Simulation summary

When RbAuS3 in C2/c is calculated with r2SCAN+rVV10, the enthalpy of formation is -0.53 eV/atom.

When rhombohedral La2 Ni1 O6 Zn1 in R-3, No. 148 is calculated with r2SCAN+SOC, the hole-band spin splitting is 0.00 meV, the linear-in-k valence-band spin-splitting parameter is 0.00 eV Å, the spin splitting Δ$_{CB}$ is 0.00 meV and the spin-splitting strength α in the conduction band is 0.00 eV Å.

We ran r2SCAN+rVV10 on monoclinic Hg1 K1 Li1 Se2 in C2/m, No. 12 and found that its volume is 27.3 A^3/atom.

When orthorhombic Ga5 In1 Pd2 in Immm, No. 71 is calculated with r²SCAN, the worst-axis ρ$_{0λ}$ is 21.6 ×10⁻¹⁶ Ω m².

When Ni3Ir13 in Amm2 is calculated with r²SCAN, the volume is 13.7 A^3/atom.

We ran r²SCAN on tetragonal Al1 Pt1 Sr1 in P4/nmm, No. 129 and found that its Pt–Al nearest-neighbor distance is 2.55 Å and its Sr–Pt nearest-neighbor distance is 3.29 Å.

When Ti3Bi in P21/m is calculated with r²SCAN, the enthalpy of formation is -0.16 eV/atom.

We ran r²SCAN on Mg5Pt4Zn4 in I4/m and found that its D(E$_F$) with spin-orbit interaction is 0.26 per eV per atom and its binding energy per atom relative to free atoms (SOC included) is 3.30 eV/atom.

We ran r²SCAN on monoclinic In1 Pd2 Sr2 in C2/c, No. 15 and found that its number of 4d electrons per palladium atom in filled states is 9.5, its occupied Pd 4d band centre relative to E$_F$ is -2.88 eV, its number of 5s electrons per indium atom in filled states is 1.5, its occupied In 5s band centre relative to E$_F$ is -5.53 eV, its number of 5p electrons per indium atom in filled states is 2.6 and its occupied In 5p band centre relative to E$_F$ is -2.00 eV.

When monoclinic Ca2 Ge4 Nb3 in P2$_1$/c, No. 14 is calculated with r²SCAN, the plasma frequency ω$_p$ is 2.06 eV, the Fermi velocity v$_F$ (rms) is 2.32 ×10⁵ m/s, the ρλ is 29.8 ×10⁻¹⁶ Ω m², the plasma frequency along the direction where it is lowest is 1.52 eV, the max. plasma freq. is 2.41 eV and the product of resistivity and electron mean free path along the most favourable axis is 22.5 ×10⁻¹⁶ Ω m².

We ran HSE on orthorhombic Cr1 Cs1 Pu1 S3 in Cmcm, No. 63 and found that its calculated bandgap energy is 0.54 eV.

We ran r²SCAN on Ca2Sb2O7 in Fd-3m and found that its volume is 12.6 A^3/atom. Experimentally, Ca2Sb2O7 (Fd-3m) has a volume of 12.27 Å³/atom (diffraction).

We ran r²SCAN on tetragonal La2 Mn1 P3 Pt7 in I-4m2, No. 119 and found that its number of 5d electrons per platinum atom in filled states is 8.9, its occupied Pt 5d band centre relative to E$_F$ is -3.79 eV, its number of 3p electrons per phosphorus atom in filled states is 3.6 and its occupied P 3p band centre relative to E$_F$ is -4.99 eV.

When rhombohedral Bi6 Ge1 Te10 in R-3m, No. 166 is calculated with r2SCAN+rVV10, the bulk modulus divided by modulus of rigidity is 1.56, the longitudinal wave speed c$_L$ is 2.77 km s⁻¹, the transverse speed of sound is 1.63 km s⁻¹, the average speed of sound is 1.80 km s⁻¹, the characteristic Debye temperature Θ is 166 K and the lower limit of lattice thermal conductivity is 0.32 W m-1 K-1.

We ran r²SCAN on cubic Ge6 Rh7 Tm4 in Im-3m, No. 229 and found that its Bader volume averaged over Tm sites is 13.8 Å³, its Bader volume averaged over Rh sites is 18.1 Å³ and its Bader volume averaged over Ge sites is 16.9 Å³.

We ran r²SCAN on LaNi2Al in Pmma and found that its ε′(633 nm) is -2.9 and its imaginary permittivity ε″ at 633 nm is 16.

When Fr2AgAuCl6 in I4/mmm is calculated with r2SCAN+rVV10, the Bader volume averaged over Fr sites is 40.7 Å³, the Bader volume averaged over Ag sites is 18.0 Å³, the Bader volume averaged over Au sites is 18.9 Å³ and the Bader volume averaged over Cl sites is 28.8 Å³.

When Y8ZnGe3Te4 in R-3m is calculated with r2SCAN+rVV10, the number of 4p electrons per germanium atom in filled states is 3.3, the occupied Ge 4p band centre relative to E$_F$ is -1.58 eV, the number of 5s electrons per tellurium atom in filled states is 1.6, the occupied Te 5s band centre relative to E$_F$ is -12.02 eV, the number of 5p electrons per tellurium atom in filled states is 4.6 and the occupied Te 5p band centre relative to E$_F$ is -3.67 eV.

We ran r2SCAN+U on CuMn5(PO4)4 in P21 and found that its electron effective mass along the a axis is 1.2 m_0.

We ran r²SCAN on Cd2Zn2SF6 in Fd-3m and found that its Zn–F nearest-neighbor distance is 2.06 Å and its Cd–S nearest-neighbor distance is 2.33 Å.

We ran r²SCAN on monoclinic Na2 S3 Zr1 in C2/m, No. 12 and found that its calculated direct band gap is 2.30 eV.

We ran r2SCAN+U on cubic manganese(III) fluoride in Pm-3m, No. 221 and found that its density of states at the Fermi level is 0.13 per eV per atom.

When the 193Ir Mössbauer spectrum of monoclinic Ag1 Ir1 S2 in P2/c, No. 13 is calculated with r²SCAN, the Ir isomer shift relative to Ir metal is -0.53 mm/s.

We ran r²SCAN on tetragonal Au4 Ir1 Y5 in P4/mmm, No. 123 and found that its Bader volume averaged over Y sites is 15.2 Å³, its Bader volume averaged over Ir sites is 28.7 Å³ and its Bader volume averaged over Au sites is 29.8 Å³.